DFT results

At the SCAN+rVV10 level, Ta6Bi2P [P-62m, #189] shows a density of electronic states g(E) within roughly 0.2 eV on either side of the Fermi level of 0.514 states/eV per atom.
At the vdW-DF-cx level, Ga4NP2As [P3m1, #156] shows a density of electronic states g(E) within roughly 0.2 eV on either side of the Fermi level of 0.056 states/eV per atom.
According to HISS, NiFe [Pm-3m, #221] has a density of electronic states g(E) within roughly 0.2 eV on either side of the Fermi level of 0.639 states/eV per atom, a spin polarization around the Fermi energy of -62.81 % and a largest on-site spin moment of 3.585 μ_B. Experiment gives NiFe (alloy, Fm-3m) an ordered moment of 2.6 μB (for Fe, neutron diffuse scattering).
At the MS-B86bl level, FeRhPt [I4mm, #107] (+3.6% shear strain between [001] and [100]) (remark: not the ground state) shows a density of electronic states g(E) within roughly 0.2 eV on either side of the Fermi level of 1.216 states/eV per atom, an average vF of 3.438 10⁵ m/s, a spin polarization around the Fermi energy of 13.24 %, a largest on-site spin moment of 3.062 μ_B, a strain energy of 6.449 meV/atom and a shear stress σs of 4.292 GPa.
At the TM level, MgCu3 [Pmmn, #59] shows a density of electronic states g(E) within roughly 0.2 eV on either side of the Fermi level of 0.293 states/eV per atom.
According to HISS, Rh2CoPtAl4 [R-3m, #166] (+2% biaxial strain in the (0001) plane) has a density of electronic states g(E) within roughly 0.2 eV on either side of the Fermi level of 0.142 states/eV per atom, a spin polarization around the Fermi energy of 27.68 % and a largest on-site spin moment of 1.709 μ_B.
At the MS2 level, Pt3CuAl4 [Pmmm, #47] shows a density of electronic states g(E) within roughly 0.2 eV on either side of the Fermi level of 0.276 states/eV per atom.
At the optB86b-vdW level, Cd3SnS2Se2 [Pmm2] shows a density of electronic states g(E) within roughly 0.2 eV on either side of the Fermi level of 0.138 states/eV per atom.
According to DFT (PBEsol), LaSc2ZnN [P4/mmm, #123] has a density of electronic states g(E) within roughly 0.2 eV on either side of the Fermi level of 0.851 states/eV per atom, a Hill shear modulus of 51.59 GPa, an E_VRH of 130.0 GPa, a C11 of 167.9 GPa, a C12 of 76.06 GPa and a C13 of 32.75 GPa.
According to HSE06 hybrid DFT, B2 PdAl [Pm-3m, #221] has a density of electronic states g(E) within roughly 0.2 eV on either side of the Fermi level of 0.256 states/eV per atom, an average vF of 11.98 10⁵ m/s, a Hill shear modulus of 58.90 GPa, an E_VRH of 158.0 GPa, a C11 of 211.6 GPa and a C12 of 143.6 GPa.
According to OFR2, TaW2Ag [Fm-3m, #225] has a density of electronic states g(E) within roughly 0.2 eV on either side of the Fermi level of 0.905 states/eV per atom.
At the r2SCAN meta-GGA level, Y6FeBi2 [P-62m, #189] (on the lattice of Y6FeSb2) shows a density of electronic states g(E) within roughly 0.2 eV on either side of the Fermi level of 0.871 states/eV per atom, a spin polarization around the Fermi energy of -13.83 %, a largest on-site spin moment of 2.767 μ_B and an orbital magnetic moment of the most magnetic element of 0.038 μ_B.
According to OFR2, Hf2TaSe6 [R-3, #148] (+0.8% biaxial strain in the (0001) plane) has a density of electronic states g(E) within roughly 0.2 eV on either side of the Fermi level of 0.444 states/eV per atom.
According to HSE06 hybrid DFT, Hg2Sn2TeSSe2 [Cm, #8] has a density of electronic states g(E) within roughly 0.2 eV on either side of the Fermi level of 0.132 states/eV per atom.
At the MS1 level, Ta2Pt2SiGe [Pm, #6] shows a density of electronic states g(E) within roughly 0.2 eV on either side of the Fermi level of 0.345 states/eV per atom.
At the MS2 level, K2TaBr6 [Fm-3m] (-0.75% biaxial strain in the (001) plane) shows a density of electronic states g(E) within roughly 0.2 eV on either side of the Fermi level of 0.985 states/eV per atom.